Simulation summary

- V2Fe (Fddd): PET-OMat-S (machine-learned potential) formation energy 0.01 eV/atom
- MgTiPt6 (P4/mmm): r²SCAN formation energy -0.83 eV/atom
- Ga5AlPBi5 (P3m1): r²SCAN formation energy -0.01 eV/atom
- trigonal GaB₅P₆ (P31m): r²SCAN formation energy -0.37 eV/atom
- famatinite Cu₃SbS₄ (I-42m): GGA-PBEsol formation energy -0.27 eV/atom [measured: formation enthalpy -248 kJ/mol, or -0.321 eV/atom (powder, 298 K, EMF)]
- MgCd2ZnS4 (R3m): r²SCAN formation energy -1.05 eV/atom
- CuAl2-type Ta₂Ni: HSE formation energy -0.22 eV/atom
- In2B2AsP3 (P3m1): PET-OMAD-S (machine-learned potential) formation energy 0.07 eV/atom
- monoclinic ordered CsIn₀.₅Ga₀.₅Se₂ (C2): HSE formation energy -1.09 eV/atom
- rhombohedral BaPdAlGa (R3m): DFT-LDA (remark: doubtful: it includes the strain energy of another functional's geometry) formation energy -0.54 eV/atom
- Tl3InP2As2 (C2): GGA-PBEsol formation energy 0.09 eV/atom
- orthorhombic ordered In₀.₂₅Ga₀.₇₅P₀.₂₅As₀.₇₅ (Pmm2): DFT-LDA formation energy -0.29 eV/atom
- trigonal V₃WSi₂C₂ (P3m1): PET-OMat-S (machine-learned potential) formation energy -0.43 eV/atom
- cubic Cu₂Sb (Fm-3m): GGA-PBEsol formation energy 0.17 eV/atom [measured: Cu2Sb (γ, P4/nmm): formation enthalpy -12.6 kJ/mol]
- monoclinic TaMo₃ (P2/m): GGA-PBEsol formation energy -0.10 eV/atom
- tetragonal LaAuN (P4/nmm): r²SCAN formation energy -1.02 eV/atom
- rhombohedral ordered PbS₀.₈Se₀.₂ (R3m): optB88-vdW (remark: doubtful: it includes the strain energy of another functional's geometry) formation energy -0.55 eV/atom
- trigonal ordered AgIn₀.₅Al₀.₅O₂ (P-3m1): MACE-MPA-0+D3(BJ) (machine-learned potential) formation energy -1.59 eV/atom
- trigonal Li₂BaSe₂ (P-3m1): PET-OMat-S+D3(BJ) (machine-learned potential) formation energy -1.58 eV/atom
- SrGa2O4 (Fd-3m): SevenNet-l3i5 (machine-learned potential) formation energy -2.01 eV/atom
- tetragonal Pd₅ZnSe (P4/mmm): r²SCAN formation energy -0.35 eV/atom
- La2InSi2 (Immm): vdW-DF-cx formation energy -0.68 eV/atom
- hexagonal VTaCN (P-6m2): RPA@r²SCAN formation energy -0.67 eV/atom
- RaIn2Br6 (R3): r²SCAN+D3(BJ)-ATM+SOC formation energy -1.54 eV/atom
- hexagonal Zr₄In₃ (P6/mmm): r²SCAN formation energy -0.39 eV/atom
- rhombohedral Cu₆SnWSeS₇ (R3m): HSE formation energy -0.48 eV/atom
- hexagonal CaSiTeO₆ (P-6c2): GGA-PBEsol formation energy -2.21 eV/atom
- rhombohedral ZrGe₃Si₂N₈ (R-3m): PET-OMat-S (machine-learned potential) formation energy -0.40 eV/atom
- hexagonal BaF₂ (P-62m): r²SCAN formation energy -4.16 eV/atom [measured: BaF2 (Fm-3m): formation enthalpy -1200 kJ/mol (298 K)]
- ZnGa2SnN4 (I-4): GGA-PBEsol formation energy -0.31 eV/atom
- trigonal HfNb₃C₂P₂ (P3m1): GGA-PBEsol formation energy -0.99 eV/atom
- orthorhombic MoCoRh₅Ga (Pmmm): GGA-PBEsol formation energy -0.28 eV/atom